Calculated properties

| Crystal | Symmetry | Case | measured | Functional | Result |
|---|---|---|---|---|---|
| monoclinic K2PbTe2 | No. 15 | - | - | HSE06 hybrid DFT | calculated smallest valence-to-conduction band separation at the same k-point 1.92 eV; calculated SOC-corrected band gap 1.62 eV |
| La4NiMnTi2O12 | P-1 | - | - | r²SCAN+U | bulk modulus B0 163 GPa |
| rhombohedral Ti2CN (10-14) surface | No. 166 | - | - | RPBE | E_ads(N) from RPBE 0.41 eV |
| Sc3Ge2 | P4/mbm | - | - | r2SCAN meta-GGA | density 4.64 g/cm3; ΔE vs. competing phases 84 meV per atom; cohesive energy 4.80 eV atom⁻¹; N(EF) 0.85 per eV per atom |
| monoclinic BaPd2SnSb | No. 11 | - | - | r2SCAN meta-GGA | net magnetic moment μ 0.00 μ_B/atom |
| ZnIn2O4 | P4122 | - | - | r2SCAN meta-GGA | bulk modulus B0 164 GPa |
| orthorhombic CsGdMgS3 | No. 63 | - | - | r2SCAN meta-GGA | net magnetic moment μ 0.00 μ_B/atom |
| U2V2O11 | P21/c | - | volume = 15.70 Å³/atom (diffraction) | HSE06 hybrid DFT | V/N 16.9 Å³ per atom |
| chalcopyrite-type ZnGeP2 (110) surface | - | - | - | r²SCAN+rVV10 | ionisation energy 5.56 eV |
| MgPdIn3 | P21/c | - | - | r²SCAN+rVV10 | G 21 GPa; elastic modulus (E) 58 GPa |
| orthorhombic PrCoAl4 | No. 51 | - | - | r2SCAN meta-GGA | G 69 GPa; elastic modulus (E) 166 GPa |
| rhombohedral Bi3InO6 | No. 148 | - | - | r²SCAN+rVV10 | bulk modulus B0 78 GPa |
| tetragonal Ba5O4 | No. 87 | - | - | r2SCAN meta-GGA | V/N 24.3 Å³ per atom |
| orthorhombic CuHg2GaS4 | No. 31 | - | - | r²SCANh | calculated smallest valence-to-conduction band separation at the same k-point 0.93 eV; calculated SOC-corrected band gap 0.92 eV; density 6.27 g/cm3; ΔE vs. competing phases 26 meV per atom |
| monoclinic Ho2RhCu | No. 11 | - | - | r²SCAN+rVV10 | mean formation energy of a set of vacancies 1.44 eV |
| hexagonal La2Si3O9 | No. 176 | - | - | r2SCAN meta-GGA | ΔEf -3.35 eV atom⁻¹ |
| spinel ZnGa2O4 | Fd-3m | - | - | G0W0 with the Bethe-Salpeter equation (from r²SCAN) | G0W0-BSE energy of the first direct exciton 4.98 eV; calculated binding energy of the exciton associated with the optical gap 0.23 eV |
| cubic AcAg (321) surface | No. 221 | - | - | r2SCAN meta-GGA | work function Φ 2.73 eV |
| cubic Mg3TiNi2 | No. 227 | - | - | r2SCAN meta-GGA | net magnetic moment μ 0.00 μ_B/atom |
| BiInS2 | P21/m | - | - | r2SCAN meta-GGA | V/N 27.0 Å³ per atom |
| orthorhombic UPt (010) surface | No. 63 | - | - | r2SCAN meta-GGA | work function Φ 3.62 eV |
| orthorhombic ScPtSi2 (112) surface | No. 62 | - | - | r2SCAN meta-GGA | surface energy σ 1.56 J/m^2 |
| triclinic Sr18Co12O35 | No. 1 | - | - | r2SCAN meta-GGA | density 5.29 g/cm3; ΔE vs. competing phases 28 meV per atom; cohesive energy 5.16 eV atom⁻¹ |
| monoclinic InV3O9 (100) surface | No. 15 | slab: large | - | the study of adsorption in HSE06+D4 (starting from r²SCAN's structures) | ΔE_ads(OH) at the HSE06-D4 level 1.42 eV |
| orthorhombic CaPdCd2 | No. 62 | - | - | r2SCAN meta-GGA | net magnetic moment μ 0.00 μ_B/atom |
| 1T-VS2 | No. 164 | - | - | r²SCAN+rVV10 | calculated bandgap energy 0.00 eV |
| tetragonal Ag16Zn8TiSi7Se32 | No. 82 | - | - | HSE06 hybrid DFT | V/N 24.6 Å³ per atom |
| orthorhombic BaRh3Si2 (211) surface | No. 74 | - | - | r2SCAN meta-GGA | surface energy σ 1.40 J/m^2 |
| Ca2HgZnS4 | I-42m | (110) surface | - | r2SCAN meta-GGA | surface energy σ 0.46 J/m^2 |
| hexagonal Ti6AlSn | No. 187 | - | - | r²SCAN+rVV10 | ΔEf -0.31 eV atom⁻¹ |
| Heusler Ir2MnGa (111) surface | - | - | - | r2SCAN meta-GGA | work function Φ 4.85 eV |
| orthorhombic Sc5Sn (100) surface | No. 65 | - | - | r2SCAN meta-GGA | surface energy σ 1.19 J/m^2 |